Calculated properties

1. tetragonal K2FeGeTe4 (I-42m), +1% uniaxial strain along [001], other dimensions held: M06-SX (remark: doubtful: the cell isn't fully relaxed) largest local spin magnetic moment μ_spin 3.647 Bohr magnetons, strain energy 0.907 meV per atom, uniaxial stress (tension positive) 0.710 GPa
2. orthorhombic RuNO2F6 (Cmmm), at 6 GPa: MS1 (remark: doubtful: differences from other cells or methods may come from unequal k-meshes, smearings or other settings) largest local spin magnetic moment μ_spin 2.139 Bohr magnetons
3. NaGaVO4 (I-4): r2SCAN+D3(BJ) largest local spin magnetic moment μ_spin 0.796 Bohr magnetons
4. tetragonal Sc2MnAuC (P4/mmm), at 4 GPa: PBEsol (remark: not the ground state; doubtful: a reported test of magnetic order or of stability may not show what is said of it) largest local spin magnetic moment μ_spin 0.000 Bohr magnetons
5. hexagonal VTe2 (P-6m2), on the lattice of MoTe2: rVV10 largest local spin magnetic moment μ_spin 1.027 Bohr magnetons
6. tetragonal La2Mn2O3Te2 (I4/mmm): LDA+U largest local spin magnetic moment μ_spin 4.448 Bohr magnetons
7. VInSbF6 (P3): PBEsol+U+SOC largest local spin magnetic moment μ_spin 2.721 Bohr magnetons, maximum magnitude of the site-projected orbital moment 0.048 Bohr magnetons
8. Mg3Mn3Se4Te2 (P3m1), +2% biaxial strain in the (0001) plane: r2SCAN (remark: not the ground state) largest local spin magnetic moment μ_spin 4.551 Bohr magnetons, strain energy 5.458 meV per atom, direction-averaged in-plane stress σip (positive for tension) 1.534 GPa
9. tetragonal NaCuAsO4 (I-4): MGGAC largest local spin magnetic moment μ_spin 0.748 Bohr magnetons
10. hexagonal Gd2O3 (P-3m1), +2.25% shear strain between [1-100] and [0001]: r2SCAN largest local spin magnetic moment μ_spin 6.906 Bohr magnetons, strain energy 1.809 meV per atom, shear component of the stress tensor 1.818 GPa
11. tetragonal SrMn2Sb2 (I4/mmm), at 0.5 GPa: r2SCAN+rVV10 largest local spin magnetic moment μ_spin 4.178 Bohr magnetons
12. triclinic Ba2LaRuO6 (P-1): B3PW91 (remark: not the ground state) largest local spin magnetic moment μ_spin 2.156 Bohr magnetons [measured: ordered moment = 1.96 μB (powder, for Ru, neutron diffraction)]